Computed values

ClCrSe (space group Pmmn) / r2SCAN+rVV10 / mean atomic volume 21.4 A^3/atom
Cu3Zn4Ga (space group P-6m2) / DFT-r2SCAN / density ρ 8.33 g/cc / energy above the lowest-energy combination of other phases 53 meV per atom / atomisation energy per atom 2.62 eV per atom / density of states at the Fermi energy 0.21 per eV per atom
Nd₃PS₃ (space group R3c) / DFT-r2SCAN / fraction of the positive contribution to thermal expansion canceled by modes with negative Grüneisen parameters at 300 K (r2SCAN) 0.00 % / orientationally averaged coefficient of linear thermal expansion α_L at 300 K from fully quasiharmonic r²SCAN calculations 14.7 ×10⁻⁶ K⁻¹
LiMgP (space group P4̄3m) / DFT-r2SCAN / formation enthalpy -0.88 eV per atom
CrRu₂Sn (space group Fm3̄m) / DFT-r2SCAN / chroma C* 1 / L* 81 / a* (CIE 1976 L*a*b*) 0.00 / CIELAB yellow-blue coordinate b* 1 / solar absorptance of a flat surface 42 % / light transmittance τ_v of a layer of thickness 10 nm under daylight illumination 12 %
O₈SnTi₃ (space group P2) / r2SCAN+rVV10 / rigidity modulus 93 GPa / elastic modulus 246 GPa
Ta₄W (space group I4/m), wavelength: 1064, thickness: 10 / PBEsol, from the optical spectrum / free-carrier plasma energy 7.12 eV
NTi₄(100) (space group C2/m) / DFT-r2SCAN / work function 4.59 eV
Bi₂Li₄O₅ (space group P1̄) / a photodiode's simulation (drift-diffusion, with HSE06's gap and AMSET on r2SCAN's bands) / photodiode f_3dB 0.44 GHz / product of 3 dB bandwidth and QE 0.44 GHz / saturation photocurrent per unit area 31.0 A/cm² / QE at 248 nm 100 %
orthorhombic indium vanadate / Slack's formula on r2SCAN's elastic constants / phonon thermal conductivity at T = 300 K (Slack model) 5.3 W m⁻¹ K⁻¹
Cd₅Na₇(010) (space group C2/m) / r2SCAN+rVV10 / surface energy σ 0.45 J m-2
CuFeGaO4 (space group Imma) / r2SCAN+U / formation enthalpy -1.54 eV per atom
cobalt antimonate (space group P3̄1m) / DFT-r2SCAN / total magnetic moment per atom 0.00 μB/atom
BaCu₂O₂ (space group I4₁/amd) / perturbation theory (r2SCAN+U) / ε_∞ (AMSET input) 5.0
rock-salt yttrium phosphide (space group Fm3̄m) / r2SCAN+rVV10 / formation enthalpy -1.89 eV per atom [experiment: formation enthalpy -73.7 kcal/mol (NaCl type)]
Al2GeTe (space group P-4m2) / HSEsol / electronic dielectric constant 9.96 / frequency of the lowest Γ-point optical mode 77 cm^-1 / frequency of the highest optical mode at the Γ point (LO–TO splitting included) 399 cm^-1
GaNZr₂(101̄0) (space group P6₃/mmc) / DFT-r2SCAN / work function 3.57 eV
ordered Mg₀.₅Zn₀.₅Te₀.₅S₀.₅ (space group R3m) / AMSET without the carriers' screening of phonons (r2SCAN's bands fitted to HSE06's, with spin-orbit coupling) / fraction of hole scattering due to polar phonons in the pure crystal at 600 K 93 % / thermoelectric power factor (PF) anisotropy ratio, best/worst axis, with hole doping optimized for the best axis (AMSET, T = 600 K) 205.5 / p-type PF_max (AMSET, best axis, 600 K) 10.8 μW/(cm K²) / AMSET-predicted p-type electrical conductivity at a carrier density of 10¹⁹ cm⁻³ and T = 600 K 40 S/cm / μ_p from AMSET at 600 K and 10¹⁹ holes/cm³ 25 cm2/V·s
TaCrB4 (space group P6/mmm), (11-24) surface / DFT-r2SCAN / work function 4.60 eV
Ge₄Hf₃Sc₂ (space group P2₁/c) / DFT-r2SCAN / bulk elastic modulus 117 GPa
β-lithium orthovanadate / DFT-HSE06 / computed energy gap 5.74 eV [experiment: optical gap 3.87 eV (single crystal, UV-visible transmission edge)]
NdScTe₃ (space group Pnma) / DFT-HSE06 (remark: 4f levels left out) / computed energy gap 0.27 eV
Zn2AsI (space group I-42d) / DFT-r2SCAN / lattice thermal conductivity along the most conductive direction at 300 K (BTE, r2SCAN) 0.98 W m⁻¹ K⁻¹
O₂₀Sn₉Ti (space group C2/m) / DFT-HSE06 / computed energy gap 3.25 eV
CuIn₃Se₅ (space group C222₁) / DFT-r2SCAN / bulk elastic modulus 37 GPa
PbS₂Ta(0001) (space group P6₃/mmc) / DFT-r2SCAN / work function 3.76 eV
Si₂Y₃ (space group P4/mbm) / phonons alone in r2SCAN, at 300 K / electron mean free path λ at 300 K (r2SCAN, with any SOC correction) 2.6 nm / phonon contribution to the electrical resistivity at 300 K at the r2SCAN level, with any spin-orbit coupling (SOC) correction included 93.98 micro-ohm cm
HfN₂Sc(001) (space group I4₁/amd) / DFT-r2SCAN / work function 1.96 eV
barium tetragermanate (space group P321), start: r²SCAN, carriers: electrons / G₀W₀@r2SCAN / G0W0 electron effective mass along the lightest direction 0.36 m_e / largest principal electron effective mass (G₀W₀) 0.37 m_e / assured G0W0 electron DOS effective mass 0.36 m_e / n-type Fermi surface complexity factor N_v*K* from G0W0 1 / assured G₀W₀ conduction-band complexity factor 1
O₁₂VY₆ (space group R3̄) / DFT-r2SCAN / mean atomic volume 13.2 A^3/atom
GaSbSn₂ (space group I4̄2d) / r2SCAN+rVV10 / density ρ 5.59 g/cc / energy above the lowest-energy combination of other phases 82 meV per atom / atomisation energy per atom 3.21 eV per atom / density of states at the Fermi energy 0.01 per eV per atom
Hf4TaC4 (space group I4/m) / DFT-r2SCAN / density ρ 12.90 g/cc / energy above the lowest-energy combination of other phases 83 meV per atom / atomisation energy per atom 8.01 eV per atom / density of states at the Fermi energy 0.43 per eV per atom